[PBEsol] monoclinic Cd1 Mg3 S6 Zn2 (C2): static εr = 7.9
[PBEsol] monoclinic Al1 In3 N6 Sc2 (Cm) (remark: doubtful): static εr = 12.1
[PBEsol] cubic double perovskite Ba2ScTaO6: static εr = 39.3
[PBEsol] monoclinic ordered Zr0.5Ti0.5O2 (P2_1/m): static εr = 27.9 [experiment: Zr0.5Ti0.5O2 (Pbcn): static permittivity 42]
[PBEsol] Mg2TeSe (P-4m2): static εr = 7.7
[PBEsol] cubic Ca3 Mg1 Se4 (Pm-3m) (remark: doubtful): static εr = 25.5
[PBEsol] SnSiGe2O8 (P2): static εr = 14.5
[PBEsol] ScAlO3 (R3c): static εr = 15.2
[PBE] tetragonal Br1 Cl1 Mg1 Na4 Te2 (I4mm) (remark: doubtful): static εr = 15.0
[PBEsol] rhombohedral Al1 In1 O3 (R3c): static εr = 13.4
[PBE] cubic potassium bromide (KBr) (Pm-3m): static εr = 10.0 [experiment: KBr (Fm-3m): static permittivity 4.52 (4.2 K)]
[PBEsol] cubic ordered AlSb0.75As0.25 (P-43m) (remark: doubtful): static εr = 13.3
[PBE] orthorhombic ordered Ge0.25Si0.75O2 (Immm): static εr = 13.0
[PBE] 3C-silicon carbide (F-43m): static εr = 10.3 [experiment: static permittivity 9.7 (3C, 298 K)]
[r2SCAN] wurtzite GaN (P63mc): static εr = 9.9 [experiment: static permittivity 9 (300 K)]
[PBEsol] B2SbP (P-4m2) (remark: doubtful): static εr = 11.6
[PBEsol] tetragonal Ag1 Cl2 Li1 (P4/mmm): static εr = 38.2
[PBEsol] hexagonal Be1 Cs1 F4 Na1 (P6_3): static εr = 5.3
[PBEsol] smithsonite (zinc carbonate) (R-3c): static εr = 10.0 [experiment: static permittivity 9.58 (powder, coaxial line at 900 MHz)]
[PBEsol] orthorhombic ordered Sc0.6Al0.4N (Immm) (remark: doubtful): static εr = 54.3
[PBE] tetragonal zirconia (ZrO2) (P4_2/nmc): static εr = 84.2 [experiment: static permittivity 26 (tetragonal, ceramic, 298 K, at 100 kHz)]
[r2SCAN] cubic B3 Ca4 Li1 N6 (Im-3m): static εr = 13.5
[r2SCAN] AgBr (F-43m): static εr = 6.4 [experiment: AgBr (NaCl type, Fm-3m): static permittivity 11.8]
[PBEsol] orthorhombic In2 N4 Sc1 Y1 (Pmm2): static εr = 52.7